Computed values

At the GGA-PBE level, O_i[0] in Mg14ZnAl (#38) (32-atom supercell, elemental reference states) (remark: doubtful) shows a formation energy of -4.12 eV.
At the MS2 level, the BC2N (110) surface (#17) (5.1 Å thick) shows a calculated bandgap of 1.80 eV. Experiment gives bulk BC2N (phase not stated) a band gap of 2.0 eV.
According to PBE+D3(BJ), a 2D sheet of TaMoS4 (#6) (1 monolayer) has an electronic DOS in a window of about ±0.2 eV centered on the Fermi energy of 0.445 states/eV per atom.
At the rev-vdW-DF2 level, a 2D sheet of CrPI (#160) (3L) shows a calculated bandgap of 0.00 eV.
According to r²SCAN, O_i[0] in Nb5CN4 (#87) (30 atoms per supercell) has an electronic DOS in a window of about ±0.4 eV centered on the Fermi energy of 0.359 states/eV per atom.
At the LDA level, Cd4STe3 (#25) shows a Debye temperature (elastic) of 175.2 K.
According to revTPSS, Hg2SSe (#156) has a calculated bandgap of 0.00 eV.
According to GGA-PBE, the Na2LiTe3 (100) surface (#63) (7.0 Å thick) has an electron work function of 3.53 eV.
According to r²SCAN+D3(BJ), a 2D sheet of MoSeTe (#164) (1 monolayer) (remark: doubtful) has an E_vac − E_VBM of 4.93 eV.
At the GGA-PBEsol level, a film, in (001) orientation, of HfC (~12 Å thick, outermost Hf replaced by Ti) shows an electron work function of 4.91 eV.
According to PBE+D3(BJ), 1T-HfSe2 has a calculated smallest direct gap of 1.361 eV. Experiment gives it a smallest direct gap of 2.02 eV (1T, reflectivity).
At the GGA-PBEsol level, the (110) surface of HfTi2N3 (I4/mmm) (8.7 Å film) shows a specific surface energy of 1.57 J m⁻².
According to r²SCAN, a neutral Ru vacancy in B2 RuAl (Pm-3m) (32-atom cell) has a mean outward displacement of first-shell atoms from the defect site of 0.019 Å and a maximum change in position of a host atom of 0.021 Å.
At the r²SCAN+D3(BJ) level, a 2D sheet of CdCl2 (#166) (2L) shows an EA of 4.00 eV.
At the HSE03 level, a neutral Se vacancy in WMoSe2Te2 (P-6m2) (24-atom cell) shows a calculated E_LUMO − E_HOMO of 0.046 eV.
According to GGA-PBE, the (010) surface of AgCuAl2 (Cm) (4.4 Å film) has a calculated bandgap of 0.00 eV.
At the GGA-PBE level, TiTaAl4 (#38) shows an E_f of -0.34 eV/atom.
According to GGA-PBE, Va_Ta[0] in HfTa2Mo2C5 (#12) (30 atoms per supercell) has an electronic DOS in a window of about ±0.4 eV centered on the Fermi energy of 0.370 states/eV per atom.
According to GGA-PBEsol, Au_Li in LiPd2Sn (#225) (substitution level 1/8) has an electronic DOS in a window of about ±0.4 eV centered on the Fermi energy of 0.409 states/eV per atom.
At the vdW-DF-cx level, Pt2Ni3 (#12) shows a total magnetic moment per atom of 0.56 μB per atom.
According to GGA-PBE, CoNiSi2As2 (#160) has a cell length a of 4.087 Å, a c of 18.55 Å, a theoretical density of 6.009 g/cm^3, a mean nearest-neighbour (NN) spacing of 2.388 Å and a smallest interatomic separation of 2.341 Å.
According to GGA-PBE, FeO (P42/mmc) (remark: not the ground state) has a total density of states (TDOS) at EF of 0.840 states/eV per atom, a DOS spin polarization near EF of -72.92 % and a maximum spin magnetic moment on a single atom of 1.850 Bohr magnetons. Experimentally, FeO (Fm-3m) has an ordered moment of 4.03 μB (for Fe, for the composition Fe₀.₉₉O, at 8 K, by neutron diffraction, on a powder).
According to GGA-PBEsol, Va_Cs[0] (site 2 of 2) in Cs6AuCuO2 (#187) (30-atom supercell, elemental reference states) has a formation energy of 2.27 eV.
At the r²SCAN level, MgGeO3 ilmenite (remark: doubtful: it includes the strain energy of another functional's geometry) shows an E_f of -2.39 eV/atom. Experiment gives MgGeO3 (phase not stated) a formation enthalpy of -1208.3 kJ/mol (298 K).
According to GGA-PBE, WTi3C4 (#12) has a calculated bandgap of 0.00 eV.
At the PW91 level, Ge_P (next to 1 B) in AlBP2 (#12) (25% Ge doping) (remark: doubtful) shows an electronic DOS in a window of about ±0.4 eV centered on the Fermi energy of 0.118 states/eV per atom.
According to GGA-PBEsol, Ge_In in Al3In (#139) (substitution level 1/9) has a cell length a of 4.235 Å, a c of 8.200 Å, an average distance from the dopant site to its 12 nearest neighbors of 2.901 Å and a ΔV_atom/V_atom of -1.187 %.
At the GGA-PBEsol level, Hf2Ta3C5 (#166) shows an E_f of -0.85 eV/atom.
At the PET-MAD-S 1.6+D3(BJ) (machine-learned potential) level, La6Ag2SiGeS14 (#143) shows a volume per atom of 22.6 Å³/atom.
At the GGA-PBEsol level, a sheet of Hf3ZrSn4Te16 (remark: doubtful: it includes the strain energy of another functional's geometry) shows a mixing energy relative to isostructural ZrSnTe4 and HfSnTe4 sheets of -0.150 meV/atom.
According to HSE, a neutral Sn-on-Zn antisite in a sheet of Sn2ZnO3 (36-atom cell) (remark: doubtful) has an EA of 2.44 eV.
According to GGA-PBEsol, Si substituting for Ga (site 3 of 3) in Ga3Al2As4Sb (Cm) (1 in 9) has a calculated E_LUMO − E_HOMO of 0.000 eV.